DFT results

| Compound | Symmetry | System | Functional | Theoretical band-gap energy [eV] | experiment |
|---|---|---|---|---|---|
| In3GaSe4 | Cmmm | +1.5% uniaxial strain along [001] | DFT-PBEsol | 0.0 | - |
| ordered Hf0.5Zr0.5N | P-6m2, #187 | P-6m2 chemical order, 25% hetero-pairs | DFT-PBE | 0.0 | - |
| ZrSi2O6 | C222, #21 | +1.2% (001) biaxial strain | HSE06@PBE | 6.8 | - |
| RuCoNiSi6 | Imm2, #44 | - | PW91 | 0.0 | - |
| Ag3Hg3Sn2 | Pmm2, #25 | - | r²SCAN+rVV10 | 0.0 | - |
| willemite-II trisilicon tetranitride | I-43d, #220 | - | r²SCANh | 5.5 | Si3N4 (amorphous): band gap = 5.0 eV (298 K) |
| AgGaSeTe | P4mm, #99 | at the lattice parameters of NaGaSeTe | DFT-r2SCAN | 0.0 | - |
| YHf2Zr | Pmm2, #25 | under uniaxial strain of +3.6% in the [001] direction | DFT-r2SCAN | 0.0 | - |
| rock-salt thallous bromide | - | under uniaxial strain of +2.4% in the [001] direction | DFT (LDA) | 1.8 | unstrained TlBr (Pm-3m): band gap = 2.68 eV |
| Ta2Co | I4/mcm, #140 | +2% (001) biaxial strain, out-of-plane dimension fixed | DFT-PBE | 0.0 | unstrained Ta2Co (C16, I4/mcm): band gap = 0 eV (a metal, no gap) |
| ordered W0.25Mo0.75 | P2/m, #10 | +3% (001) biaxial strain, out-of-plane dimension fixed | BLYP | 0.0 | - |
| HfNbTi2O8 | Cmmm, #65 | - | DFT-HSE06 | 0.0 | - |